compound & space group & method & average volume per atom [A^3/atom] & experimental value \\
\hline
Pr$_2$Ni & C2/m, #12 & DFT-r2SCAN & 27.3 & - \\
TaFeGe & Pnma, #62 & DFT-r2SCAN & 14.5 & - \\
Mg$_3$Ga$_2$P$_4$ & C2/c, #15 & r2SCAN+rVV10 & 19.9 & - \\
SrCa$_2$AlN$_3$ & P2$_1$/c, #14 & DFT-r2SCAN & 15.3 & - \\
Tl3IrCl6 & P2_1/c & r2SCAN+rVV10 & 27.4 & - \\
LaMg$_4$Cu & P-62m, #189 & revTPSS & 22.9 & - \\
Ag3AuS2 & R-3m & DFT-r2SCAN & 25.5 & Ag3AuS2 (P4132): volume = 19.13 Å³/atom (diffraction) \\
YSbO$_4$ & P4/nbm, #125 & DFT-r2SCAN & 12.4 & - \\
CeHf$_3$O$_8$ & P1, #1 & DFT-r2SCAN & 11.8 & - \\
Tb2Mg & I4/mmm & DFT-r2SCAN & 29.3 & - \\
Ti$_5$Sn$_2$ & C2/m, #12 & DFT-r2SCAN & 18.2 & - \\
wollastonite-type CaGeO$_3$ & - & DFT-r2SCAN & 14.5 & volume = 14.31 Å³/atom (diffraction) \\